{"formula": "Ta5V", "sg": "P4/mmm", "case": "+1.5% uniaxial strain along [110]", "xc": "HSE", "density of states N(E) averaged over approximately E_F ± 0.2 eV [states/eV per atom]": 1.132, "strain energy E_s [meV/atom]": 2.895, "uniaxial stress (+ tensile, − compressive) [GPa]": 2.994}
{"formula": "B2 TiCo", "sg": "Pm-3m", "case": "+4.5% shear strain between [001] and [110]", "xc": "r²SCAN", "density of states N(E) averaged over approximately E_F ± 0.2 eV [states/eV per atom]": 0.605, "mean carrier speed at the Fermi energy [10⁵ m/s]": 4.159, "DOS spin polarization near E_F [%]": 65.86, "largest single-site spin moment (m_max) [μ_B]": 1.377, "strain energy E_s [meV/atom]": 7.741, "shearing stress [GPa]": 4.101}
{"formula": "VWO5", "sg": "Amm2", "xc": "optB86b-vdW+SOC", "density of states N(E) averaged over approximately E_F ± 0.2 eV [states/eV per atom]": 0.351, "largest single-site spin moment (m_max) [μ_B]": 0.819, "maximum magnitude of the site-projected orbital moment [μ_B]": 0.025}
{"formula": "ScFe", "sg": "Pm-3m", "xc": "DFT-LDA", "density of states N(E) averaged over approximately E_F ± 0.2 eV [states/eV per atom]": 1.552, "mean carrier speed at the Fermi energy [10⁵ m/s]": 2.883, "DOS spin polarization near E_F [%]": -55.36, "largest single-site spin moment (m_max) [μ_B]": 0.610}
{"formula": "cubic FePtRhGe", "sg": "F-43m, #216", "xc": "HISS", "density of states N(E) averaged over approximately E_F ± 0.2 eV [states/eV per atom]": 0.651, "DOS spin polarization near E_F [%]": -50.90, "largest single-site spin moment (m_max) [μ_B]": 3.618}
{"formula": "monoclinic Ba2MgIn3", "sg": "Cm, #8", "case": "+1.5% biaxial strain in the (001) plane", "xc": "HSE", "density of states N(E) averaged over approximately E_F ± 0.2 eV [states/eV per atom]": 0.427, "strain energy E_s [meV/atom]": 3.345, "mean biaxial stress (tension positive) [GPa]": 1.006}
{"formula": "LaYAgMg", "sg": "P4mm", "xc": "DFT-LDA", "density of states N(E) averaged over approximately E_F ± 0.2 eV [states/eV per atom]": 1.055, "mean carrier speed at the Fermi energy [10⁵ m/s]": 2.476}
{"formula": "rhombohedral Hf2NbMo3", "sg": "R-3m, #166", "xc": "DFT-LDA", "density of states N(E) averaged over approximately E_F ± 0.2 eV [states/eV per atom]": 0.578}
{"formula": "V5Mo3", "sg": "Cmmm", "xc": "GGA-PBEsol", "density of states N(E) averaged over approximately E_F ± 0.2 eV [states/eV per atom]": 1.058, "G_VRH [GPa]": 67.16, "Young's modulus (Voigt–Reuss–Hill average) [GPa]": 183.5, "Voigt-Reuss-Hill Poisson ratio ν_VRH": 0.366, "polycrystalline longitudinal elastic wave velocity v_l [km s⁻¹]": 6.239, "polycrystalline shear wave velocity [km s⁻¹]": 2.868}
{"formula": "tetragonal Ba2VO4", "sg": "I4/mmm, #139", "case": "+2% biaxial strain in the (100) plane", "xc": "PBEsol+SOC", "density of states N(E) averaged over approximately E_F ± 0.2 eV [states/eV per atom]": 0.556, "largest single-site spin moment (m_max) [μ_B]": 0.713, "maximum magnitude of the site-projected orbital moment [μ_B]": 0.044}
{"formula": "rhombohedral GaGePb", "sg": "R-3m, #166", "xc": "optPBE-vdW", "density of states N(E) averaged over approximately E_F ± 0.2 eV [states/eV per atom]": 0.379}
{"formula": "cubic Cs2CuPbF6", "sg": "Fm-3m, #225", "xc": "GGA-PBEsol", "density of states N(E) averaged over approximately E_F ± 0.2 eV [states/eV per atom]": 0.365, "DOS spin polarization near E_F [%]": -91.22, "elastic stiffness c11 [GPa]": 54.95, "elastic stiffness c12 [GPa]": 63.09, "elastic stiffness c44 [GPa]": 20.17, "largest single-site spin moment (m_max) [μ_B]": 0.689}
{"formula": "tetragonal HfTiMnAu", "sg": "P4mm, #99", "xc": "HSE", "density of states N(E) averaged over approximately E_F ± 0.2 eV [states/eV per atom]": 0.577, "mean carrier speed at the Fermi energy [10⁵ m/s]": 3.779}
{"formula": "rhombohedral ZnSiAs2", "sg": "R3m, #160", "xc": "HSE12", "density of states N(E) averaged over approximately E_F ± 0.2 eV [states/eV per atom]": 0.023}
{"formula": "monoclinic HfPd", "sg": "P21/m, #11", "xc": "LDA (VWN)", "density of states N(E) averaged over approximately E_F ± 0.2 eV [states/eV per atom]": 0.656, "mean carrier speed at the Fermi energy [10⁵ m/s]": 2.990}
{"formula": "tetragonal CdZnPb2Sb4", "sg": "I-4, #82", "xc": "r²SCAN+SOC", "density of states N(E) averaged over approximately E_F ± 0.2 eV [states/eV per atom]": 0.098}
{"formula": "tetragonal Ba2CuO2F2", "sg": "I4/mmm, #139", "xc": "WC", "density of states N(E) averaged over approximately E_F ± 0.2 eV [states/eV per atom]": 0.109, "G_VRH [GPa]": 40.27, "Young's modulus (Voigt–Reuss–Hill average) [GPa]": 105.3, "elastic stiffness c11 [GPa]": 177.2, "elastic stiffness c12 [GPa]": 64.69, "elastic stiffness c13 [GPa]": 50.38}
{"formula": "antiperovskite Co3PdN", "lab value": "Co3PdN (Pm-3m): ordered moment = 1.2 μB (film, for Co, magnetometry)", "xc": "r²SCAN", "density of states N(E) averaged over approximately E_F ± 0.2 eV [states/eV per atom]": 0.671, "DOS spin polarization near E_F [%]": -78.97, "largest single-site spin moment (m_max) [μ_B]": 1.796}
{"formula": "PtNO2F6", "sg": "Cmmm", "xc": "rVV10", "density of states N(E) averaged over approximately E_F ± 0.2 eV [states/eV per atom]": 0.677, "DOS spin polarization near E_F [%]": -78.63, "largest single-site spin moment (m_max) [μ_B]": 0.406}
{"formula": "NiIn2", "sg": "Fm-3m", "xc": "LDA (VWN)", "density of states N(E) averaged over approximately E_F ± 0.2 eV [states/eV per atom]": 0.445, "mean carrier speed at the Fermi energy [10⁵ m/s]": 9.635}
{"formula": "cubic LaAg5", "sg": "F-43m, #216", "xc": "HISS+SOC", "density of states N(E) averaged over approximately E_F ± 0.2 eV [states/eV per atom]": 0.448}
{"formula": "NbNS", "sg": "Immm", "xc": "GGA-PBEsol", "density of states N(E) averaged over approximately E_F ± 0.2 eV [states/eV per atom]": 0.267, "G_VRH [GPa]": 77.94, "Young's modulus (Voigt–Reuss–Hill average) [GPa]": 200.2, "Voigt-Reuss-Hill Poisson ratio ν_VRH": 0.285, "polycrystalline longitudinal elastic wave velocity v_l [km s⁻¹]": 6.886, "polycrystalline shear wave velocity [km s⁻¹]": 3.778}
{"formula": "Sr2RuGa", "sg": "R3m", "case": "+1.5% biaxial strain in the (0001) plane, other dimensions held", "xc": "r²SCAN+rVV10", "density of states N(E) averaged over approximately E_F ± 0.2 eV [states/eV per atom]": 0.800, "mean carrier speed at the Fermi energy [10⁵ m/s]": 3.834, "strain energy E_s [meV/atom]": 5.267, "mean biaxial stress (tension positive) [GPa]": 1.677}
{"formula": "trigonal BaSrZn2SiAl", "sg": "P3m1, #156", "xc": "r²SCAN", "remark": "doubtful: the average over energy may be far from the value at the Fermi level itself, and can even change the other way", "density of states N(E) averaged over approximately E_F ± 0.2 eV [states/eV per atom]": 0.519}
{"formula": "Ni2CuGa3", "sg": "P-3m1", "case": "on the lattice of Ni2CuAl3", "xc": "mBEEF", "density of states N(E) averaged over approximately E_F ± 0.2 eV [states/eV per atom]": 0.276}
{"formula": "trigonal RbMoSeO6", "sg": "P312, #149", "case": "on the lattice of RbMoTeO6", "xc": "GGA-PBEsol", "density of states N(E) averaged over approximately E_F ± 0.2 eV [states/eV per atom]": 0.186}
{"formula": "hexagonal Ti2Se", "sg": "P63/mmc, #194", "case": "-3.6% biaxial strain in the (0001) plane", "xc": "r²SCAN", "density of states N(E) averaged over approximately E_F ± 0.2 eV [states/eV per atom]": 0.508, "strain energy E_s [meV/atom]": 31.25, "mean biaxial stress (tension positive) [GPa]": -8.520}
{"formula": "trigonal Sc3N2", "sg": "P-3m1, #164", "xc": "r²SCAN", "density of states N(E) averaged over approximately E_F ± 0.2 eV [states/eV per atom]": 0.321}
{"formula": "tetragonal HfZrZnIn", "sg": "I4/mmm, #139", "case": "at 15 GPa", "xc": "HSE", "density of states N(E) averaged over approximately E_F ± 0.2 eV [states/eV per atom]": 0.557}
{"formula": "tetragonal Ta2Ti2GeSi", "sg": "P4mm, #99", "case": "+1.5% shear strain between [110] and [001]", "xc": "r²SCAN", "density of states N(E) averaged over approximately E_F ± 0.2 eV [states/eV per atom]": 0.516, "strain energy E_s [meV/atom]": 0.857, "shearing stress [GPa]": 1.118}
{"formula": "orthorhombic SrCuZn2In", "sg": "Imm2, #44", "xc": "HSEsol", "density of states N(E) averaged over approximately E_F ± 0.2 eV [states/eV per atom]": 0.446}
{"formula": "monoclinic HfAg", "sg": "P21/m, #11", "xc": "r²SCAN", "density of states N(E) averaged over approximately E_F ± 0.2 eV [states/eV per atom]": 1.000, "mean carrier speed at the Fermi energy [10⁵ m/s]": 2.576, "direction-averaged Drude plasma frequency [eV]": 3.604, "ρ_0λ averaged over transport directions [10⁻¹⁶ Ω m²]": 13.51}